r2SCAN, on the structure from HSE06, of the electrons alone, at long wavelengths gives monoclinic scandium oxide fluoride (P21/c) a refractive index in r2SCAN of 1.871 and a birefringence in r2SCAN of 0.178. r2SCAN, on the structure from r2SCAN+rVV10, of the electrons alone, at long wavelengths gives BaSrNH (R3m) a refractive index in r2SCAN of 2.390 and a birefringence in r2SCAN of 0.165. r2SCAN, on the structure from HSE06, of the electrons alone, at long wavelengths gives bismuth orthotantalate (BiTaO4) (P2/c) a refractive index in r2SCAN of 2.390 and a birefringence in r2SCAN of 0.196. r2SCAN, on the structure from r2SCAN+rVV10, of the electrons alone, at long wavelengths predicts that cadmium diarsenide (CdAs2) (I4122) has a refractive index in r2SCAN of 3.530 and a birefringence in r2SCAN of 0.322. In experiments on it, the size of the birefringence is 0.3 (at 10000 nm, optically positive, infrared dispersion of the refractive indices). r2SCAN, on the structure from HSE06, of the electrons alone, at long wavelengths gives lead bismuth oxyiodide (PbBiO2I) (Cmcm) a refractive index in r2SCAN of 2.482 and a birefringence in r2SCAN of 0.161. r2SCAN, on the structure from r2SCAN+rVV10, of the electrons alone, at long wavelengths gives KLiBe2F6 (P42/n) a refractive index in r2SCAN of 1.305 and a birefringence in r2SCAN of 0.003. r2SCAN, on the structure from HSE06, of the electrons alone, at long wavelengths gives MoAs2Te2 (P3m1) a refractive index in r2SCAN of 3.299 and a birefringence in r2SCAN of 1.643. r2SCAN, on the structure from r2SCAN+rVV10, of the electrons alone, at long wavelengths predicts that Na5Li2P5O16 (Cc) has a refractive index in r2SCAN of 1.496 and a birefringence in r2SCAN of 0.029.